Calculated properties

tetragonal Sr₄Ti₃VN₈ [P4mm] by revTPSS -> volume per atom 14.3 Å^3/atom
monoclinic CsAg₂F₅ [C2/c] by r²SCAN -> mass per unit volume 4.97 g/cm³, signed distance to the hull of all other phases (positive above) 34 meV/atom, cohesive energy 3.12 eV per atom
Cu3Ni2Re2O12 [Pn-3] by r2SCAN+U -> elastic shear modulus 91 GPa, Young's modulus 233 GPa
monoclinic BaSrTiF₆ [C2/m] by r2SCAN+U -> largest local moment 0.91 μ_B, net magnetization 0.00 T, E(lowest non-FM order) − E(FM) -118 meV per magnetic atom
hexagonal BaPt₂O₅ [P6̄m2] by r²SCAN -> volume per atom 14.2 Å^3/atom
tetragonal Ba₃Nb₂O₇ [I4/mmm] by PBEsol+DMFT at 600 K -> minimum of the magnetic-ion character at the VBM and at the CBM (DMFT, 0 if gapless or if the gap is set by a wide band) 0.00 %
orthorhombic CdVO₃ [Imma] by r2SCAN+U (remark: the magnetic order is undecided) -> total magnetic moment per atom 0.20 μB/atom [experimental value: CdVO3 (Pnma): net moment = 0.2 μB/atom (roughly, at 2 K, by SQUID magnetometry, on a polycrystal)]
orthorhombic magnesium heptaboride (MgB₇) [Amm2] by the RPA on formation and cohesion (on r2SCAN's orbitals) -> formation energy in the random phase approximation -0.04 eV per atom, atomisation energy per atom within the random phase approximation (RPA) 5.10 eV per atom
tetragonal YAgOTe [P4/nmm] by r²SCAN -> B0 77 GPa
triclinic NiBF₆ [P1̄] by r2SCAN+U -> mass per unit volume 3.36 g/cm³, signed distance to the hull of all other phases (positive above) 33 meV/atom
rhombohedral MnVO₂ [R3̄m] by r²SCAN -> formation energy from the elements -2.06 eV per atom
wurtzite-derived Mg₂SbN₃ by r2SCAN+rVV10 -> volume per atom 13.4 Å^3/atom